* MnNi [P-6m2]: PBEsol (remark: not the ground state; doubtful) volume per atom 10.3 Å³ per atom [experiment: MnNi (P4/mmm): volume 11.89 Å³/atom (diffraction)]
* strontium stannate (SrSnO$_3$) [Cmcm]: HSE06 (remark: without LO-TO splitting) highest Γ-point phonon frequency 689 cm-1
* AlCuNi$_2$ [P4/mmm]: PBEsol C$_{13}$ 163.8 GPa, C$_{33}$ 240.8 GPa, C$_{44}$ 142.7 GPa, direction-averaged Drude plasma frequency 3.901 eV, in-plane Drude plasma frequency 3.396 eV, Drude ħω_p (c-axis component) 4.753 eV
* barium metaniobate (BaNb$_2$O$_6$) [C2/m], -2.4% uniaxial strain along [001], other dimensions held: GW (G₀W₀@r²SCAN) calculated bandgap 5.42 eV [experiment: unstrained BaNb2O6 (C2221): band gap 3.84 eV (powder, diffuse reflectance)]
* F$_6$Tl$_2$Zr [P$\bar{3}$m1], +2% biaxial strain in the (0001) plane: HISS calculated bandgap 6.49 eV
* ZrMoSe3Te [P3m1], +3% shear strain between [1-100] and [0001]: rVV10 (remark: without LO-TO splitting) highest Γ-point phonon frequency 277 cm-1
* ilmenite-type CaPbO3 [R-3]: PBEsol B$_0$ 113 GPa
* NPSe [I2$_1$2$_1$2$_1$]: PBEsol effective mass of electrons 0.63 m0
* BrI$_3$O$_2$Sr$_4$ [Cm]: WC (remark: doubtful) hole conductivity effective mass (directional harmonic mean) 1.074 m0
* CaCdF4 [P4/mmm]: LDA (VWN) (remark: doubtful: it includes the strain energy of another functional's geometry) mixing energy relative to CaF$_2$ and CdF$_2$ in the Fm$\bar{3}$m structure 3.554 meV per atom
* KRb3Cl4F4 [Amm2], +5.4% shear strain between [001] and [100]: r2SCAN (remark: without LO-TO splitting) highest Γ-point phonon frequency 428 cm-1
* SrScPt2Zn [I-4m2]: HSE06 volume per atom 21.5 Å³ per atom